Simulation summary

When monoclinic Ga3AlO6 (Cm, monoclinic) ((001) biaxial strain, ε = -1.5%) is calculated with LDA, the electron effective mass m* is 0.28 m₀.
We ran SevenNet-0+D3(BJ) (machine-learned potential) on Al5InAs3P3 (P1) (+3.6% uniaxial strain along [100]) and found that its cell volume per atom is 23 Å³ per atom.
When tetragonal SnGeO2 (P4/nmm, tetragonal) ((001) biaxial strain, ε = -0.75%) is calculated with r2SCAN, the calculated electronic band gap is 1.0 eV.
We ran GFN1-xTB (tight binding) on a two-dimensional structure of NbSe2 (remark: without LO-TO splitting) and found that its highest optical phonon frequency at Γ is 267 cm⁻¹.
We ran PBE on CsCrP2Te7 (C2) (+2% uniaxial strain along [100]) and found that its largest local spin magnetic moment μ_spin is 2.860 μB, its strain energy E_s is 1.359 meV per atom and its longitudinal stress in uniaxial tension (+) or compression (−) is 0.544 GPa.
When SiSeH2 (P4/mmm) is calculated with PBEsol, the density of states within about 0.2 eV of the Fermi energy is 0.318 states/eV per atom and the mean Fermi velocity ⟨v_F⟩ is 6.635 10⁵ m/s.
In experiments on unstrained Lu2Si2O7 (C2/m), the volume is 12.51 Å³/atom (293 K, diffraction). When β-Lu2Si2O7 ((001) biaxial strain, ε = +2%) is calculated with SevenNet-l3i5 (machine-learned potential), the cell volume per atom is 13 Å³ per atom.
When tetragonal Si2GeSn (P-4m2, tetragonal) is calculated with PET-MAD-S 1.6 (machine-learned potential) (remark: without LO-TO splitting), the highest optical phonon frequency at Γ is 377 cm⁻¹.